DFT results

compound, space group, case, method, remark, result, measured
magnesium titanium oxide MgTi2O4, Fd-3m, at 10 gigapascals, PBEsol, -, volume 10 Å³/atom, -
magnesium copper zinc oxide Mg3CuZn2O6, Cm, -, PBEsol, -, density 4.275 g/cm³; mean distance to the nearest neighbour 1.958 Å; lattice constant a 16.97 Å; lattice constant b 3.293 Å; lattice constant c 5.048 Å; β of the conventional cell 90.17 °, -
Ti3Co3Ge2Si, P-6, +1.5% (10-10) biaxial strain, PBEsol, -, density of states within about 0.2 eV of the Fermi level 0.803 states/eV per atom; largest spin moment on one atom 0.000 μB, -
rubidium hexafluorotitanate(IV) (Rb2TiF6), P-3m1, -, HSE03, -, theoretical smallest direct gap 6.657 eV, -
intermetallic Y3Hf3CoHg2, Amm2, -, PET-OMat-S (machine-learned potential), -, bulk modulus 67 GPa, -
titanium nickel silicide TiNiSi, P-62m, -, PET-OMat-S (machine-learned potential), -, bulk modulus 166 GPa, -
ordered Mg0.5Cd0.25Zn0.25S, P3m1, -, PBEsol, -, bulk modulus 63 GPa, -
TaNbSb2O10, Pm, -, PBEsol, -, mean electron effective mass 0.53 m_e, -
rock-salt vanadium mononitride, Fm-3m, -, PBE, -, density 6.185 g/cm³; mean distance to the nearest neighbour 2.058 Å; lattice constant a 4.116 Å; mean distance from the N site to its 6 nearest neighbours 2.058 Å, "density 6.13 g/cm³ (rock-salt (B1), theoretical density from lattice constant), a = 4.13 Å (NaCl type)"
Mg2ReB6, P6/mmm, -, PET-OMat-S (machine-learned potential), -, lowest optical phonon at the zone centre (negative if imaginary) 97.79 cm⁻¹, -
intermetallic Hf4Al3, P6/mmm, -, PET-OMat-S (machine-learned potential), -, formation energy -0.4 eV/atom, -
α-manganese(II) telluride, -, "under biaxial strain of -3% in the (0001) plane, other dimensions fixed", PBE, doubtful, mean distance to the nearest neighbour 2.820 Å; shortest distance from Te to its first shell of neighbours 2.820 Å; longest distance from Te to its first shell of neighbours 2.820 Å, -
cadmium lead oxide CdPbO2, -, "atomically thin sheet, biaxial in-plane strain ε = -1%", MS2, doubtful, ionization energy 4.0 eV, -
rock-salt NbC, Fm-3m, -, PBEsol, -, bulk modulus 322 GPa, bulk modulus 300 GPa (room-temperature experiment of Brown et al. 1966)
BiScSTe2, -, "atomically thin sheet, biaxial in-plane strain ε = +3%", r²SCAN, doubtful, electron affinity 5.4 eV, -
CoNi7Si3Ge, Pm, -, PET-OMat-S (machine-learned potential), -, bulk modulus 190 GPa, -
ZrAl3-type Pd3Tl, I4/mmm, +0.5% (110) biaxial strain, PBEsol, -, "energy relative to the unstrained cell 0.499 meV/atom; mean in-plane stress, positive in tension 1.013 GPa", -
Ti2VS2Se4, P3m1, -0.75% [1-100] uniaxial strain, PBE+D3(BJ), -, "density of states within about 0.2 eV of the Fermi level 0.363 states/eV per atom; spin polarisation near the Fermi level 14.96 %; largest spin moment on one atom 0.973 μB; energy relative to the unstrained cell 0.510 meV/atom; uniaxial stress, positive in tension -0.878 GPa", -
ordered In0.5Ga0.5P0.5Sb0.5, P3m1, +2% (0001) biaxial strain, PBE, -, volume 29 Å³/atom, -
Mg3P2, Pn-3m, -, PBEsol, -, volume 21 Å³/atom, volume 20.75 Å³/atom (diffraction)
ordered In0.75Al0.25P0.5As0.5, Amm2, "Amm2 chemical order, 42% hetero-pairs", WC, doubtful: it includes the strain energy of another functional's geometry, energy relative to the Pmm2 order 5.910 meV/atom, -
CoPt3GeSi3, Pm, -, PET-OMat-S (machine-learned potential), -, shear modulus (Hill average) 67.90 GPa; Young's modulus (Hill average) 179.9 GPa; Poisson's ratio (Hill average) 0.325; longitudinal speed of sound in a polycrystal 4.820 km/s; transverse speed of sound in a polycrystal 2.454 km/s; elastic Debye temperature 333.9 K, -
LaCu2InO4, C2/m, +2% biaxial strain in the (001) plane, HSE03, -, theoretical smallest direct gap 1.967 eV, -
Cs2AgYCl6, Fm-3m, -, PET-OMat-S (machine-learned potential), -, volume 32 Å³/atom, -
rutile-type zirconium oxide, -, -1.2% (100) biaxial strain, PBE, -, theoretical smallest direct gap 3.605 eV, "unstrained ZrO2 (monoclinic, P21/c): smallest direct gap 5.3 eV (electron energy loss spectroscopy)"
NbSn2S6, P-3m1, -, LDA, -, density of states within about 0.2 eV of the Fermi level 0.265 states/eV per atom, -
PbGe2SnTe5, P3m1, "P3m1 chemical order, 10% hetero-pairs", rev-vdW-DF2, -, density 6.777 g/cm³; mean distance to the nearest neighbour 2.975 Å; lattice constant a 4.266 Å; lattice constant c 34.48 Å, -
ordered Sn1.5Ge0.5SiN4, Pm, +0.75% [010] uniaxial strain, PET-OMat-S (machine-learned potential), -, "energy relative to the unstrained cell 0.742 meV/atom; uniaxial stress, positive in tension 2.190 GPa", -
B3Ta3N8, Pm, -, PBE, -, volume 11 Å³/atom, -
Hf3Nb3C4, P3m1, -, PBE, -, density of states within about 0.2 eV of the Fermi level 0.489 states/eV per atom, -
VTaSe4, P-6m2, -0.8% biaxial strain in the (0001) plane, PBE+D3(BJ), -, strain normal to the (0001) plane 0.396 %, -
TiCo6Ge3Si3, P-6m2, -, r²SCAN, -, theoretical band gap 0.0 eV, -